Calculated properties

compound & space group & system & functional & remark & result & expt. \\
\hline
CuCoAl & P-62m & - & DFT (r2SCAN) & - & computed band gap 0.00 eV & - \\
monoclinic Ta$_2$BaSe$_2$S$_4$ & Cm & pressure: 2 GPa & r2SCAN0 & - & computed band gap 2.52 eV & - \\
tetragonal GaRu$_2$U$_2$ & P4/mbm & - & DFT-PBEsol & - & mean atomic volume 18.2 Å³/atom & - \\
zinc blende boron nitride & - & - & GLLB-SC & - & computed E$_g$^dir 11.34 eV & BN (hexagonal (h-BN), P63/mmc): smallest direct gap 6.45 eV (film, doped, 300 K, photocurrent excitation spectroscopy) \\
tetragonal SnCdPb$_2$S$_4$ & P4mm & (001) plane strained biaxially by +1.5% & DFT (r2SCAN) & - & unit cell dimension a 4.196 angstrom; unit-cell parameter c 11.58 angstrom; mass density 6.301 g cm⁻³; mean nearest-neighbour distance 2.726 angstrom; shortest S–X distance (X in the first shell) 2.588 angstrom; maximum first-shell S–neighbour separation r$_{max}$ 3.245 angstrom & - \\
Fe2Sn & P-3m1 & - & RPA@PBEsol & doubtful: it includes the strain energy of another functional's geometry & formation energy per atom 0.13 eV per atom & - \\
orthorhombic aluminum oxide bromide & Pmmn & - & HLE17 & - & electron band mass 0.41 m_0 & - \\
rhombohedral Zn$_3$BeTeS$_3$ & R3m & Cm-ordered, unlike-pair fraction 50% & DFT-PBEsol & - & median optical transition energy 5.687 eV; relative energy E$_{rel}$ (reference: R3m ordering) -0.001 meV atom⁻¹ & - \\
tetragonal HgMn$_4$O$_5$ & I4/m & FM spin arrangement & DFT (r2SCAN) & - & net magnetization 1.93 μB per atom & - \\
SrCaSnPbTe4 & P2/m & +1% uniaxial strain along [010] & DFT-PBEsol & - & orientationally averaged effective hole mass (harmonic average) 0.266 m_0; strain energy per atom 0.440 meV atom⁻¹; uniaxial stress σ (positive in tension) 0.431 GPa & - \\
orthorhombic Co$_5$IrSc$_6$ & Cmmm & +1.5% uniaxial deformation along [001] & SevenNet-0 (machine-learned potential) & - & strain energy per atom 0.902 meV atom⁻¹; uniaxial stress σ (positive in tension) 1.264 GPa & - \\
monoclinic InBi$_2$S$_4$I & C2/m & - & r2SCAN50 & - & computed E$_g$^dir 4.344 eV & - \\